[r²SCAN] MoNbP3Zr (No. 146): lowest optical phonon at the zone centre (negative if imaginary) = 184.8 cm⁻¹
[PBEsol] AuPtRuV (No. 47): bulk modulus = 255 GPa
[PBEsol] LaSbSeY (No. 10): bulk modulus = 69 GPa
[WC] Cu3S3SeV (No. 160), under uniaxial strain of +0.75% in the [11-20] direction: volume = 19.8 Å³/atom
[PET-OMAD-S+D3(BJ) (machine-learned potential)] S2Se4Sn3 (No. 164), under biaxial strain of +3% in the (0001) plane (remark: doubtful: it relaxed to a cell whose proportions differ from the given one's by over 8%): lowest optical phonon at the zone centre (negative if imaginary) = 35.36 cm⁻¹
[HSE06] CNb2Si2Sr (No. 123): elastic constant C33 = 220.1 GPa, elastic constant C44 = 83.09 GPa, Poisson's ratio (Hill average) = 0.249, longitudinal speed of sound in a polycrystal = 6.897 km/s, transverse speed of sound in a polycrystal = 3.986 km/s, elastic Debye temperature = 504.3 K
[PBEsol] HfOV2 (No. 65): net moment = 0.07 μB/atom
[BEEF-vdW] Mo3S3Se2Te (P3m1), -0.8% uniaxial strain along [1-100]: volume = 21.5 Å³/atom
[r2SCAN+rVV10] Pb3S4Se2Sn3 (No. 1): hole mass (harmonic mean over directions) = 0.422 m_e, highest zone-centre vibration of the computed cell = 228.8 cm⁻¹, energy of mixing from PbSnSe2 and PbSnS2 in the R3m structure = 3.800 meV/atom
[PBEsol] W2NbAl (P42/mmc): bulk modulus = 237 GPa
[SG4] HNa3O4Se (No. 215): Poisson's ratio (Hill average) = 0.313, longitudinal speed of sound in a polycrystal = 4.573 km/s, transverse speed of sound in a polycrystal = 2.385 km/s, elastic Debye temperature = 325.3 K
[r²SCAN] SnO2 (P21) (remark: without LO-TO splitting): top optical phonon = 933 cm-1; vs expt.: SnO2 (P42/mnm): highest zone-centre phonon = 781 cm⁻¹ (Raman)
[r²SCAN] GaInAsSb (P3m1): lowest optical phonon at the zone centre (negative if imaginary) = 27.44 cm⁻¹
[HSE06+D3(BJ)] hafnium nitride iodide (No. 129): volume = 20.6 Å³/atom
[HSE06] columbium carbide (No. 187): energy of formation = -0.22 eV/atom; vs expt.: NbC (Fm-3m): formation enthalpy = -141 kJ/mol
[r²SCAN] YGa4ScN6 (P3m1): energy of formation = -0.92 eV/atom